r2SCAN meta-GGA gives the (110) surface of rock-salt RbBr (Fm-3m) (14.5 Å film) (remark: doubtful: it includes the strain energy of another functional's geometry) a surface energy of 0.23 J/m².
DFT (PBE) gives a 2D sheet of FeBr3 (R-3) (1-layer-thick film) a total magnetic moment per atom of 1.25 μB per atom.
r2SCAN meta-GGA predicts that a 2D sheet of Mo3Se2STe3 (remark: doubtful: it includes the strain energy of another functional's geometry) has an E_f of -0.52 eV per atom.
SevenNet-0 (machine-learned potential) predicts that a P atom occupying an O lattice site (next to 1 Hf and 1 Ta) in Ba2HfTaO6 (P4/mmm) (site fraction 1/18) has a substitutional energy of 5.63 eV.
HSE06@PBE predicts that the (100) surface of GaAlP2 (P-4m2) (5.8 Å film) has an electron affinity (EA) of 4.85 eV.
r2SCAN meta-GGA gives a neutral Fe-on-Ag antisite in Fe3Ag (Pm-3m) (32-atom cell) a DOS within ~0.4 eV of EF of 0.858 states/eV per atom, a degree of spin polarisation around EF of -68.21 %, a M_tot per cell of 72.1 μ_B and a largest single-site spin moment (m_max) of 3.009 μ_B.
DFT (PBEsol) predicts that the Cu2O (111) surface (Pn-3m) (12.2 Å slab) has an ionization energy of 4.83 eV. As measured, it has an ionisation energy of 5.54 eV (cuprite, simple cubic, (111) face, 300 K, photoemission with 6 eV laser light).
DFT (PBE) predicts that the cubic CsO4Cl (001) surface (F-43m) (4.0 Å slab) has a surface energy of 0.06 J/m².
DFT (PBEsol) gives Mn4CoNiCu2Sb4 (I-42m) an E_f of -0.01 eV per atom.
SevenNet-0 (machine-learned potential) gives tetragonal ZrO2 an E_f of -3.33 eV per atom. In the lab, ZrO2 (phase not stated) shows a formation enthalpy of -1101.3 kJ/mol (298 K).
DFT (PBEsol) predicts that the MnFe2Ni (110) surface (P4/mmm) (3.4 Å slab) (remark: doubtful: it includes the strain energy of another functional's geometry) has a surface energy of 2.98 J/m².
PET-OMat-S (machine-learned potential) predicts that PtPd2 (I4/mmm) has an E_f of -0.03 eV per atom.
DFT (PBEsol) predicts that the (111) surface of bcc Fe (Im-3m) (6.4 Å film) has a mean nearest-neighbor separation of 2.343 Å, a z_max − z_min of the slab's atomic positions of 5.456 Å and a minimum distance between any two atoms of 2.330 Å.
DFT (PBEsol) gives Hf4SiGe3O16 (P-43m) (remark: doubtful: it includes the strain energy of another functional's geometry) an E_f of -2.54 eV per atom.
HSE06@PBE gives alpha-CsCl (Pm-3m) a calculated band gap of 6.65 eV. Experiment gives it a band gap of 8.3 eV.
DFT (PBE) predicts that the L10 NiPt (101) surface (8.7 Å slab) has a total magnetic moment per atom of 0.55 μB per atom.